First-principles data

formula & space group & case & functional & remark & result & observed \\
\hline
In$_3$GaSb$_2$P$_2$ & Amm2, No. 38 & - & GGA-PBEsol & - & formation energy per atom -0.1 eV per atom & - \\
alpha-PbO & P4/nmm & Ga substituting for Pb, 1 in 16 & HSE06@PBE & - & calculated widest band gap in the vicinity of the Fermi level 1.175 eV; calculated electronic gap between occupied and empty levels 0.954 eV; total spin moment per cell 1 μB; maximum local spin moment 0.179 μB & undoped PbO (α, P4/nmm): band gap 1.96 eV (direct) \\
MgZnSi$_2$O$_6$ & R3, No. 146 & - & GGA-PBE & - & theoretical density 4.366 g/cc; mean nearest-neighbour distance 1.832 Å; a 4.792 Å; c-axis length 13.88 Å; mean separation ⟨d⟩ between silicon and its 6 closest neighbors 1.812 Å & - \\
HfZrSn$_2$O$_8$ (hafnium zirconium tin oxide) & P222, No. 16 & - & GGA-PBE & - & V/N 12 Å^3/atom & - \\
WMo$_3$Se$_8$ (tungsten molybdenum selenide) & P$\bar{6}$m2, No. 187 & neutral $\mathrm{Vac_{Se}}$ defect (site 3 of 4), supercell size: 36 atoms, reference: pure elements & LDA & doubtful: it includes the strain energy of another functional's geometry & energy of formation 3.3 eV & - \\
Sc3GaB5Al3N12 & P31m & - & r²SCAN & - & hole conductivity effective mass (directional harmonic mean) 0.987 mₑ & - \\
MoSi2-type TaNi$_2$ & - & (0 0 1) face, 7.8 Å slab & GGA-PBEsol & - & mean nearest-neighbour distance 2.534 Å; film thickness t from the outermost nuclear positions 6.358 Å; shortest nearest-neighbor distance 2.532 Å & - \\
In$_2$GaSc$_3$N$_6$ (indium gallium scandium nitride) & P31m, No. 157 & - & rVV10 & - & hole conductivity effective mass (directional harmonic mean) 1.477 mₑ & - \\
GaAl$_3$N$_4$ (gallium aluminum nitride) & P3m1, No. 156 & (11$\bar{2}$0) face, 7.8 Å slab & HSE06@PBE & - & calculated lowest direct bandgap 3.685 eV & GaAl3N4 (alloy, P63mc): band gap 5.2 eV (film, doped, 295 K, photoluminescence) \\
C49 zirconium disilicide & - & $\mathrm{Ga_{Si}}$ defect (next to 4 Si and 4 Zr), +1.2% biaxial strain in the (001) plane, 1/20 doping & GGA-PBE & - & substitution energy E$_{sub}$ 0.0 eV & - \\
Cs$_3$HF$_2$ & Immm, No. 71 & - & r²SCAN & - & formation energy per atom -2.0 eV per atom & - \\
Ga$_2$AlInP$_4$ & #8 & (010) slab, 5.9 Å thin film & SevenNet-l3i5 (machine-learned potential) & - & E$_{surf}$ 0.7 J/m² & - \\
IrCo$_2$Pt$_3$ intermetallic & P$\bar{3}$m1, No. 164 & $\mathrm{Pd_{Pt}}$ defect (next to 3 Co, 3 Ir and 6 Pt), Pd doping level: 16.7% & LDA (VWN) & - & electronic DOS in a window of about ±0.4 eV centered on the Fermi energy 1.262 states/eV per atom; spin polarization near the Fermi level -32.77 %; total spin moment per cell 8.256 μB; maximum local spin moment 1.866 μB & - \\
WMoS4 & P-6m2 & Fe substituting for Mo, 1 in 4 & PBE+D3(BJ) & doubtful & total spin moment per cell 2.003 μB & - \\
δ-titanium hydride & - & (1 1 1) face, 7.7 Å slab & r²SCAN & - & WF 4.1 eV & - \\
MgZnI4 & P2/m & - & PBE+D3(BJ) & - & a 6.763 Å; lattice constant b 4.070 Å; c-axis length 7.071 Å; theoretical density 5.097 g/cc; mean nearest-neighbour distance 2.864 Å; cell angle beta (conventional cell) 90.10 ° & - \\
B20 cobalt monogermanide & P2$_1$3, No. 198 & (0 0 1) face, 7.0 Å slab & GGA-PBE & - & mean nearest-neighbour distance 2.360 Å; film thickness t from the outermost nuclear positions 5.518 Å; shortest nearest-neighbor distance 2.326 Å & - \\
Ba2Te3 & I41md & (110) surface, 7.0 Å film & HSE06 & - & calculated energy gap 1.4 eV & - \\
InGaSTe & - & sheet & LDA & doubtful & IP 5.5 eV & - \\
MgZnO$_2$ (magnesium zinc oxide) & R3m, No. 160 & neutral $\mathrm{Vac_{Mg}}$ defect, 28-site supercell & GGA-PBE & - & total spin moment per cell 1.999 μB; maximum local spin moment 0.305 μB & - \\
HfMoP (hafnium molybdenum phosphide) & P$\bar{6}$2m, No. 189 & - & GGA-PBEsol & - & calculated energy gap 0.0 eV & - \\
MgO & Fm-3m & (110) surface, 6.0 Å film & r²SCAN & - & calculated lowest direct bandgap 2.536 eV & bulk MgO (Fm-3m): band gap 7.8 eV (direct) \\
delafossite PdCoO$_2$ & - & (11$\bar{2}$0) face, 8.6 Å slab & PW91 & - & electronic DOS in a window of about ±0.2 eV centered on the Fermi energy 0.486 states/eV per atom & - \\
zinc silicon nitride & R3m, No. 160 & neutral $\mathrm{Zn_{Si}}$ defect, 28-site supercell & GGA-PBEsol & doubtful & total spin moment per cell 0.211 μB; maximum local spin moment 0.057 μB & - \\